Computed values

Compound; Space group; expt.; Functional; Result
In2AlGaP3As; Pm; -; PBE; "mass density 4.225 g/cc; avg. NN distance rNN 2.461 angstrom; a-axis length 7.076 angstrom; lattice parameter b 4.088 angstrom; unit-cell edge length c 13.63 angstrom; cell angle beta (conventional cell) 100.0 deg"
NaLi3C4; Pmm2; -; PBE; "mass density 1.413 g/cc; avg. NN distance rNN 1.783 angstrom; a-axis length 3.813 angstrom; lattice parameter b 4.979 angstrom; unit-cell edge length c 5.684 angstrom; average distance from Li to its 7 nearest neighbors 2.455 angstrom"
Ge18SnSi; Cm; -; LDA; "mass density 5.319 g/cc; avg. NN distance rNN 2.432 angstrom; a-axis length 32.69 angstrom; lattice parameter b 4.018 angstrom; unit-cell edge length c 6.932 angstrom; cell angle beta (conventional cell) 94.22 deg"
Ag4I3Br; Pm-3m; -; PBEsol; "mass density 7.160 g/cc; avg. NN distance rNN 2.957 angstrom; a-axis length 5.915 angstrom; average distance from Br to its 6 nearest neighbors 2.957 angstrom; average distance from I to its 6 nearest neighbors 2.957 angstrom"
thortveitite-type Cd2V2O7; -; a = 7.088, b = 9.091, c = 4.963 Å (on the paper's own axes); PBE; "mass density 4.525 g/cc; avg. NN distance rNN 1.816 angstrom; a-axis length 7.154 angstrom; lattice parameter b 9.173 angstrom; unit-cell edge length c 5.053 angstrom; cell angle beta (conventional cell) 103.8 deg"
Cs2Ca2Br5Cl; I4/mmm; -; PBE; "mass density 3.463 g/cc; avg. NN distance rNN 3.066 angstrom; a-axis length 8.178 angstrom; unit-cell edge length c 11.20 angstrom; average distance from Br to its 2 nearest neighbors 2.889 angstrom; average distance from Cl to its 2 nearest neighbors 2.722 angstrom"
ZrN; Immm; ZrN (cubic, Fm-3m): density 7.09 g/cm³ (298 K); PBE; "mass density 7.200 g/cc; avg. NN distance rNN 2.297 angstrom; average distance from Zr to its 6 nearest neighbors 2.298 angstrom"
ScInAl2O6; R3; -; PBE; "mass density 4.996 g/cc; avg. NN distance rNN 1.939 angstrom; a-axis length 5.151 angstrom; unit-cell edge length c 13.44 angstrom; average distance from Sc to its 6 nearest neighbors 2.141 angstrom; average distance from In to its 6 nearest neighbors 2.209 angstrom"
GeHf2O6; C222; -; PBEsol; "mass density 4.473 g/cc; avg. NN distance rNN 1.826 angstrom; a-axis length 5.993 angstrom; lattice parameter b 10.05 angstrom; unit-cell edge length c 6.480 angstrom; average distance from Hf to its 4 nearest neighbors 1.930 angstrom"
LaY5Al2O12; Cm; -; r2SCAN; "mass density 5.122 g/cc; avg. NN distance rNN 1.995 angstrom; a-axis length 11.24 angstrom; lattice parameter b 8.844 angstrom; unit-cell edge length c 5.407 angstrom; cell angle beta (conventional cell) 90.38 deg"
In4Al2B2SbAs7; Amm2; -; r2SCAN; "mass density 5.199 g/cc; avg. NN distance rNN 2.348 angstrom; a-axis length 8.020 angstrom; lattice parameter b 8.022 angstrom; unit-cell edge length c 11.73 angstrom; mean nearest-neighbour distance of Sb 2.419 angstrom"
SeS; P4/mmm; SeS (phase not stated): density 3.29 g/cm³; PBEsol; "mass density 4.819 g/cc; avg. NN distance rNN 2.643 angstrom; average distance from Se to its 6 nearest neighbors 2.675 angstrom; average distance from S to its 6 nearest neighbors 2.675 angstrom"
W14TaMo; I-42m; -; r2SCAN; "mass density 18.15 g/cc; avg. NN distance rNN 2.596 angstrom; a-axis length 7.175 angstrom; unit-cell edge length c 10.13 angstrom; average distance from Mo to its 14 nearest neighbors 2.940 angstrom; average distance from Ta to its 14 nearest neighbors 2.954 angstrom"
TiGe2O6; C222; -; PBE; "mass density 2.946 g/cc; a-axis length 5.454 angstrom; lattice parameter b 9.810 angstrom; unit-cell edge length c 6.091 angstrom; average distance from Ti to its 4 nearest neighbors 1.811 angstrom"
Y2GaSc9N12; C2/m; -; PBE; "mass density 4.735 g/cc; avg. NN distance rNN 2.243 angstrom; a-axis length 9.160 angstrom; lattice parameter b 9.159 angstrom; unit-cell edge length c 7.234 angstrom; cell angle beta (conventional cell) 108.6 deg"
HgZn7Se8; Pm; -; PBE; "mass density 5.477 g/cc; avg. NN distance rNN 2.496 angstrom; a-axis length 7.101 angstrom; lattice parameter b 4.090 angstrom; unit-cell edge length c 13.47 angstrom; cell angle beta (conventional cell) 90.05 deg"
Sc6Al3GaN10; Amm2; -; r2SCAN; "mass density 4.474 g/cc; avg. NN distance rNN 2.113 angstrom; a-axis length 4.377 angstrom; lattice parameter b 4.377 angstrom; unit-cell edge length c 21.72 angstrom; average distance from Ga to its 6 nearest neighbors 2.194 angstrom"
Rb2CdI2Cl2; I4/mmm; -; PBEsol; "mass density 4.098 g/cc; avg. NN distance rNN 2.944 angstrom; a-axis length 5.287 angstrom; unit-cell edge length c 17.63 angstrom; mean nearest-neighbour distance of Cl 2.644 angstrom; mean nearest-neighbour distance of I 2.887 angstrom"
Ta3NbN4O4; Cm; -; PBEsol; "mass density 7.801 g/cc; avg. NN distance rNN 1.945 angstrom; a-axis length 13.04 angstrom; lattice parameter b 3.863 angstrom; unit-cell edge length c 6.702 angstrom; cell angle beta (conventional cell) 107.6 deg"
Se2S; P1; -; PBE+D3(BJ); "mass density 4.403 g/cc; avg. NN distance rNN 2.268 angstrom; average distance from Se to its 2 nearest neighbors 2.351 angstrom; average distance from S to its 2 nearest neighbors 2.269 angstrom"
WMo3TeS7; Pm; -; PBE+D3(BJ); "mass density 6.155 g/cc; avg. NN distance rNN 2.432 angstrom; a-axis length 5.793 angstrom; lattice parameter b 3.193 angstrom; unit-cell edge length c 12.12 angstrom; cell angle beta (conventional cell) 97.67 deg"
Pb3Hf2TiO9; Cm; -; PBE; "mass density 9.264 g/cc; avg. NN distance rNN 2.084 angstrom; a-axis length 10.17 angstrom; lattice parameter b 5.794 angstrom; unit-cell edge length c 7.123 angstrom; cell angle beta (conventional cell) 90.75 deg"
h-ZrRuP; P-62m; a = 6.459, c = 3.778 Å (powder X-ray diffraction); PBE; "mass density 8.045 g/cc; avg. NN distance rNN 2.551 angstrom; a-axis length 6.469 angstrom; unit-cell edge length c 3.815 angstrom; average distance from Zr to its 11 nearest neighbors 2.862 angstrom"
Hf5GeN8; R-3m; -; r2SCAN; "mass density 10.10 g/cc; avg. NN distance rNN 2.081 angstrom; a-axis length 6.370 angstrom; unit-cell edge length c 15.12 angstrom; average distance from Ge to its 4 nearest neighbors 2.098 angstrom; average distance from Hf to its 4 nearest neighbors 2.129 angstrom"